Crystal	Space group	Method	ΔE_f [eV per atom]	observed
Sr(OH)2·2H2O	Cm	r²SCAN+rVV10	-1.43	-
lithium beryllium silicate (Li2BeSiO4)	Pc	HSE06	-2.73	-
LuPdN	P4/mmm	PBE	-0.94	-
Li2O2	P21/c	r2SCAN	-1.51	Li2O2 (P63/mmc): formation enthalpy -152.65 kcal/mol
KCuZrS3	Cmcm	r²SCAN+rVV10	-1.50	-
YThBi	P4/nmm	r²SCAN+rVV10	-0.59	-
CaSc2Ni7Be2	R-3m	r2SCAN	-0.38	-
lithium nickel oxide (LiNiO2)	C2/c	r²SCAN+U	-1.50	LiNiO2 (R-3m): formation enthalpy -593.2 kJ/mol, or -1.537 eV/atom (powder, 298 K, high-temperature oxide melt drop solution calorimetry)